Computed values

Within DFT (PBE), monoclinic ordered Zr$_{0.4}$Ti$_{0.6}$N [C2/m, no. 12] (+1.5% biaxial strain in the (001) plane) is found to have an atomic volume of 10.9 Å^3/atom.
Experiment gives CuCrS2 (R3m) a volume of 16.20 Å³/atom (4 K, diffraction). rhombohedral CuCrS$_2$ (copper chromium disulfide) [R3m, no. 160] was studied in DFT (PBE), where its atomic volume equals 16.5 Å^3/atom.
monoclinic InGa$_5$P$_6$ [Cm, no. 8] (-1.5% biaxial strain in the (001) plane) was studied in PBE0@PBE, where its computed lowest direct bandgap equals 2.676 eV.
tetragonal TiReFeIr [P4mm, no. 99] (on the lattice of TiReFeCo) was studied in DFT-LDA, where its total magnetic moment per atom equals 0.32 μB/atom.
HfTi2N3 [P-3m1] (-1.5% uniaxial strain along [0001]) was studied in DFT (PBE), where its N(E) within ~0.2 eV of E$_F$ equals 0.364 states/eV per atom, its strain energy equals 2.720 meV atom⁻¹ and its uniaxial stress σ (positive in tension) equals -5.526 GPa.
Within r2SCAN meta-GGA, monoclinic HfSiO$_4$ (hafnium(IV) silicate) [P2, no. 3] (-1.5% uniaxial strain along [010]) (remark: doubtful) is found to have a harmonic average of the effective mass of holes over crystal directions of 3.196 m_e.
rhombohedral ordered Sn$_{0.5}$Si$_{0.5}$O$_2$ [R-3m, no. 166] was studied in SevenNet-l3i5+D3(BJ) (machine-learned potential), where its atomic volume equals 22.1 Å^3/atom.
tetragonal TiTaNbC$_3$ [I4mm, no. 107] was studied in DFT-LDA, where its atomic volume equals 10.4 Å^3/atom.
Within r2SCAN meta-GGA, a nanosheet of BN (boron nitride) (-1.2% uniaxial strain along a shortest lattice vector) is found to have a strain energy of 3.605 meV atom⁻¹ and a uniaxial stress as force per unit width (positive for tension) of -3.585 N/m.
Within RPBE, a sheet of SnO is found to have a computed band gap of 2.91 eV.
ScAlN2 [P4/mmm] (-1.2% biaxial strain in the (100) plane) was studied in revPBE, where its strain energy equals 4.734 meV atom⁻¹ and its average in-plane stress (σ$_{xx}$ + σ$_{yy}$)/2 (tensile > 0) equals -6.278 GPa.
rhombohedral CoPd [R-3m, no. 166] was studied in DFT (PBE), where its crystallographic density D$_x$ equals 10.26 g cm⁻³, its average nearest-neighbour interatomic distance equals 2.651 Å, its cell length a equals 2.679 Å, its lattice parameter c equals 12.92 Å and its average Co-site bond length (12 nearest neighbors) equals 2.665 Å.
trigonal ordered SnSe$_{1.5}$Te$_{0.5}$ [P-3m1, no. 164] (on the lattice of Pt2Se3Te) was studied in PBE+D3(BJ) (remark: doubtful), where its N(E) within ~0.4 eV of E$_F$ equals 0.335 states/eV per atom.
trigonal InGa$_3$TeSe$_3$ [P3m1, no. 156] (+3.6% shear strain between [1-100] and [11-20]) was studied in PBE+D3(BJ) (remark: without LO-TO splitting), where its highest optical phonon frequency at Γ equals 289 cm-1.
As measured, Ni (cubic, Fm-3m) has a density of 8.9 g/cm³ (293 K). fcc nickel (spins alternating (001) planes) was studied in DFT-LDA, where its crystallographic density D$_x$ equals 9.767 g cm⁻³ and its average nearest-neighbour interatomic distance equals 2.416 Å.
rhombohedral ordered Mg$_{0.5}$Zn$_{0.5}$O [R-3m, no. 166] (-2.4% biaxial strain in the (0001) plane) was studied in rigid-ion Morse (force field), where its atomic volume equals 9.0 Å^3/atom.
tetragonal MnNi$_2$Cu$_2$ [I4/mmm, no. 139] was studied in PET-OMat-S (machine-learned potential), where its Hill shear modulus equals 60.55 GPa, its Young's modulus (Voigt–Reuss–Hill average) equals 156.8 GPa, its elastic tensor component C$_{11}$ equals 194.2 GPa, its elastic tensor component C$_{12}$ equals 48.51 GPa, its elastic tensor component C$_{13}$ equals 129.7 GPa and its elastic tensor component C$_{33}$ equals 202.7 GPa.
Al2PAs [P-4m2] was studied in PET-OMAD-S (machine-learned potential), where its softest optical mode frequency at q = 0 (negative if unstable) equals 108.6 cm-1.
Within LDA (VWN), a nanosheet of PtSe$_2$ (platinum(IV) selenide) (+1% uniaxial strain in its plane, at right angles to a shortest lattice vector) is found to have a harmonic average of the effective mass of holes over crystal directions of 2.704 m_e.
Within PET-OMat-S (machine-learned potential), trigonal Ga$_2$AlN$_3$ [P3m1, no. 156] (at 3 GPa) is found to have an atomic volume of 11.2 Å^3/atom.
Within HSE03, rhombohedral Pb$_2$ZrTiO$_6$ (lead zirconate titanate 50/50) [R3m, no. 160] (+0.5% biaxial strain in the (0001) plane) is found to have a computed band gap of 3.88 eV.
trigonal ordered CdSe$_{0.5}$Te$_{0.5}$ [P3m1, no. 156] was studied in DFT (PBE), where its elastic tensor component C$_{33}$ equals 67.25 GPa, its elastic tensor component C$_{44}$ equals 11.51 GPa, its VRH Poisson's ratio equals 0.345, its polycrystalline P-wave velocity equals 3.248 km s⁻¹, its transverse sound velocity v$_t$ of the polycrystalline aggregate equals 1.579 km s⁻¹ and its elastic Debye temperature θ$_D$ equals 164.7 K.
Within DFT-LDA, Cs2PdF6 [Fm-3m] is found to have an electron band mass of 2.42 m_e.
Within HSE06@PBE, trigonal ordered Ge$_{0.5}$Si$_{0.5}$C [P3m1, no. 156] is found to have a computed band gap of 2.59 eV.